Simulation summary

With r2SCAN+U, we obtain for SrMgHf2O6 in P42/nmc (no spin) a volume of 12.4 Å³/atom.
Calculations on Pt₂O₃ in Cmmm with r2SCAN meta-GGA yield a volume of 11.9 Å³/atom.
Calculations on MoCrAl2Ge2 in C2 with r2SCAN meta-GGA yield a volume of 14.7 Å³/atom.
With r2SCAN+rVV10, we obtain for Mn2VTe5 in C2/c a volume of 25.8 Å³/atom.
With r2SCAN meta-GGA, we obtain for Ba₃LaWAs₅ in P1̄ a volume of 32.6 Å³/atom.
With r2SCAN meta-GGA, we obtain for VZnC in C2/m a volume of 10.8 Å³/atom.
With r2SCAN+rVV10, we obtain for BiMnRhSe₄ in Pnma a volume of 21.9 Å³/atom.
Calculations on CoInSn₂ in C2/m with r2SCAN meta-GGA yield a volume of 21.4 Å³/atom.
With r2SCAN meta-GGA, we obtain for RbCeHgO₃ in Amm2 a volume of 18.9 Å³/atom.
Calculations on SiCO₄ in C2 with r2SCAN+rVV10 yield a volume of 13.9 Å³/atom.
With r2SCAN+rVV10, we obtain for MoNSeO₇ in P1̄ a volume of 13.9 Å³/atom.
Calculations on Y₅Sb₃O₁₄ in P2₁/m (no spin) with r2SCAN meta-GGA yield a volume of 13.6 Å³/atom.
Experiment gives RbAgF3 (I4/mcm) a volume of 16.94 Å³/atom (diffraction). With r2SCAN meta-GGA, we obtain for RbAgF₃ in Pm3̄m a volume of 16.5 Å³/atom.
Calculations on Sr₂Ti₂RuN₅ in Immm with r2SCAN meta-GGA yield a volume of 13.7 Å³/atom.
With r2SCAN+rVV10, we obtain for Be2SbO3F in R3 a volume of 11.8 Å³/atom.
With HSE06 hybrid DFT, we obtain for Li₃CaV₃O₃H₉F₂₃ in P3 a volume of 16.1 Å³/atom.
With r2SCAN meta-GGA, we obtain for Mg3NBr in R3m a volume of 18.1 Å³/atom.
Calculations on MnRhZrO₅ in P2₁/c with r2SCAN+U yield a volume of 10.8 Å³/atom.
With r2SCAN meta-GGA, we obtain for TiSi₃ in I4/mmm a volume of 13.8 Å³/atom.
Experimentally, RhSb (Pnma) has a volume of 18.26 Å³/atom (diffraction). With r2SCAN meta-GGA, we obtain for RhSb in Pnma a volume of 18.6 Å³/atom.
Calculations on Fe₃Ga₂Te₆ in P3̄m1 with r2SCAN meta-GGA yield a volume of 27.4 Å³/atom.
Calculations on Ge₃Sb₄ in R3̄m with r2SCAN+rVV10 yield a volume of 28.2 Å³/atom.
With r2SCAN+U+rVV10, we obtain for CrSnF₇ in P2₁/c a volume of 11.8 Å³/atom.
With r2SCAN+rVV10, we obtain for MgGeBi₂ in R3m a volume of 30.5 Å³/atom.
Measurements on BaN2 (C2/c) find a volume of 18.39 Å³/atom (295 K, diffraction). Calculations on BaN2 in I4/mmm with r2SCAN meta-GGA yield a volume of 18.7 Å³/atom.
With r2SCAN+rVV10, we obtain for HfSnMoTe₆ in P3 a volume of 30.8 Å³/atom.
When BiVO4 (Pbcn) is measured, the volume is 13.51 Å³/atom (diffraction). With r2SCAN meta-GGA, we obtain for BiVO4 in P3121 a volume of 16.2 Å³/atom.
Experimentally, BaSe (Fm-3m) has a volume of 35.94 Å³/atom (diffraction). Calculations on rock-salt BaSe in Fm3̄m (no spin) with r2SCAN meta-GGA yield a volume of 36.7 Å³/atom.
Calculations on GeSbAsSe₅ in P2₁ with r2SCAN+rVV10 yield a volume of 27.3 Å³/atom.
With r2SCAN meta-GGA, we obtain for Sr₄ScO₅ in C2/m a volume of 18.8 Å³/atom.
Calculations on Ti₂Nb₃C in P1̄ with r2SCAN meta-GGA yield a volume of 15.6 Å³/atom.
Calculations on Hf₂Ni₉Sn in P4/mmm with DFT (PBEsol) yield a volume of 12.4 Å³/atom.